[MS2] In2PAs in R-3m, No. 166, (11-20) face, film thickness 7.8 Å: WF = 4.79 eV
[PBE+D3(BJ)] cubic AlP, (110) face, film thickness 5.8 Å (remark: doubtful: it includes the strain energy of another functional's geometry): specific surface energy = 1.21 J/m2
[PBE] NiSi2 in I4/mcm, neutral C interstitial, under +0.8% of biaxial strain in the (001) plane, 24-atom cell: electronic DOS in a window of about ±0.4 eV centered on the Fermi energy = 0.311 states/eV per atom
[PBE] HfTaC2 in R-3m, (10-10) surface, 3.7 Å film: average nearest-neighbor distance = 2.128 angstrom, separation of the film's two opposite outermost atomic planes = 2.469 angstrom, separation of the closest pair of atoms = 2.062 angstrom
[r2SCAN] AuSn2 in Pbca, (100) surface, 10.6 Å film: electronic DOS in a window of about ±0.2 eV centered on the Fermi energy = 0.430 states/eV per atom
[PBEsol] CuPt-ordered InAlP2 in R3m, Cd substituting for In, 1 in 13: calculated largest energy gap near the Fermi level = 1.215 eV, calculated ε(lowest unoccupied) − ε(highest occupied) = 0.000 eV; vs experimental value: In0.5Al0.5P (zincblende random alloy, F-43m): smallest direct gap = 2.6 eV (film, low-temperature optical absorption)
[PBEsol] zinc blende SiGe, P atom occupying a Ge lattice site (P_Ge), 1 in every 16 substituted: lattice constant a = 5.517 angstrom, average distance from the dopant site to its 4 nearest neighbors = 2.338 angstrom, volume change per atom = -1.157 %
[PW91] In2Si2O7 in C2/m, (110) surface, 10.4 Å film: calculated E_g (direct) = 2.431 eV
[PBE+D4] zinc blende InP in F-43m, No. 216, (110) face, film thickness 18.7 Å: CBM depth below vacuum = 4.28 eV; vs experimental value: electron affinity = 4.4 eV ((110) face, derived from the photoelectric threshold)
[PBE+D3(BJ)] ZrTiSnSe6 in Cm, No. 8, two-dimensional structure, thickness 1 layer: enthalpy of formation = -0.79 eV atom⁻¹
[revTPSS] H4MnO2BrCl in Cm, No. 8 (remark: not the ground state): magnetic moment per atom = 0.56 μB/atom
[PBEsol] W2Mo5 in R-3m, (0001) surface, 12.7 Å film: specific surface energy = 3.45 J/m2
[r2SCAN+D3(BJ)] WMoSSe3 in Cm, sheet, 1 layer: enthalpy of formation = -0.68 eV atom⁻¹
[PBE] C54 TiSi2 in Fddd: enthalpy of formation = -0.56 eV atom⁻¹; vs experimental value: formation enthalpy = -42.9 kcal/mol (298 K)
[PBE] In2SbAs in P-4m2, neutral Sb-on-As antisite, 32-atom cell: average outward displacement of the defect's nearest neighbors = 0.127 angstrom, largest displacement magnitude among host-lattice atoms = 0.140 angstrom
[PBEsol] TaWN2 in P-6m2, (11-20) surface, 8.7 Å film: specific surface energy = 2.43 J/m2
[PBE] D019 Fe3Ga: electronic DOS in a window of about ±0.4 eV centered on the Fermi energy = 0.767 states/eV per atom, spin polarisation in the vicinity of the Fermi level = -4.40 %, largest local spin magnetic moment μ_spin = 2.091 μ_B; vs experimental value: Fe3Ga (Fm-3m): ordered moment = 2.5 μB (for Fe)
[revPBE] W2MoS6, neutral missing W atom (v_W) (site 2 of 2) in a sheet, periodic cell with 27 atoms (remark: doubtful: the moment doesn't fit the electron count, so bands are partly filled on this k-mesh): cell spin magnetic moment = 0.893 μ_B, largest local spin magnetic moment μ_spin = 0.107 μ_B
[PBE0@PBE] In4TeSe2S in P3m1, No. 156, Al atom occupying an In lattice site (Al_In) (site 1 of 4), 1 in every 16 substituted: calculated largest energy gap near the Fermi level = 1.559 eV, calculated ε(lowest unoccupied) − ε(highest occupied) = 1.559 eV
[PBE] TaMoS4 in Pm, sheet, 2 layers: WF = 6.04 eV
[PBE] B4N2PAs in P3m1, No. 156, (11-20) face, film thickness 4.4 Å: average nearest-neighbor distance = 1.610 angstrom, separation of the film's two opposite outermost atomic planes = 3.814 angstrom, separation of the closest pair of atoms = 1.429 angstrom
[PBE] InGaSbAs in P3m1: lattice constant a = 4.372 angstrom, cell parameter along the c axis = 7.205 angstrom
[r2SCAN+D3(BJ)] K2TaSbO6 in Fm-3m, No. 225, N atom occupying an O lattice site (N_O), 1 in every 24 substituted: calculated largest energy gap near the Fermi level = 2.419 eV, calculated ε(lowest unoccupied) − ε(highest occupied) = 0.000 eV
[PBE] Cd5STe4 in R3m, No. 160: lattice constant a = 4.584 angstrom, cell parameter along the c axis = 56.12 angstrom, mass per unit volume = 5.387 g cm⁻³, average nearest-neighbor distance = 2.771 angstrom, separation of the closest pair of atoms = 2.566 angstrom